Computed values

With PBE, we obtain for VWO5 in Amm2 a volume of 12.8 A^3/atom. Calculations on NbSn2S6 in P-3m1 (under 2 GPa) with r2SCAN+rVV10 yield a volume of 20.7 A^3/atom. With PET-MAD-S 1.6 (machine-learned potential), we obtain for Sr3SiS in P3m1 (at 2 GPa) a volume of 30.8 A^3/atom. With PBE, we obtain for NiGe in P6/mmm a volume of 14.4 A^3/atom. When NiGe (Pnma) is measured, the volume is 13.40 Å³/atom (diffraction). With LDA, we obtain for Ti3C2Ge in P63/mmc a volume of 11.7 A^3/atom. With PET-MAD-S 1.6 (machine-learned potential), we obtain for TaNbVN3 in P-6 a volume of 10.8 A^3/atom. With PBEsol, we obtain for gallium(III) nitride (under 3 GPa) a volume of 11.7 A^3/atom. Experimentally, GaN (P63mc) at ambient pressure has a volume of 11.52 Å³/atom (diffraction). Calculations on palladosilicide (dipalladium silicide) (biaxially strained by -3% in the (0001) plane) with LDA yield a volume of 13.4 A^3/atom. In the lab, unstrained Pd2Si (P-62m) shows a volume of 13.94 Å³/atom (diffraction). With PBEsol, we obtain for NaAgLu2O4 in I-4m2 a volume of 12.9 A^3/atom. Calculations on rubidium graphite in P6/mmm with PET-OMat-S (machine-learned potential) yield a volume of 13.9 A^3/atom. With PBE+D3(BJ), we obtain for Zr2SSeTe2 in P3m1 a volume of 25.9 A^3/atom. With r²SCAN, we obtain for rock-salt GeS in Fm-3m a volume of 19.6 A^3/atom. When GeS (Pnma) is measured, the volume is 20.48 Å³/atom (diffraction). Calculations on tetragonal zirconium oxide sulfide (ε_[110] = -3%, uniaxial) with PBE yield a volume of 13.7 A^3/atom. Measurements on unstrained ZrOS (P213) find a volume of 15.40 Å³/atom (diffraction). Calculations on Cu2InGaO4 in C2/m with PET-OMAD-S (machine-learned potential) yield a volume of 12.3 A^3/atom. With RPBE, we obtain for GeSc2Te4 in I-4m2 a volume of 30.9 A^3/atom. Calculations on ordered MoS1.25Se0.75 in P3m1 (biaxially strained by +2% in the (0001) plane) with GFN1-xTB (tight binding) (remark: doubtful: it relaxed to a cell whose proportions differ from the given one's by over 8%) yield a volume of 19.4 A^3/atom.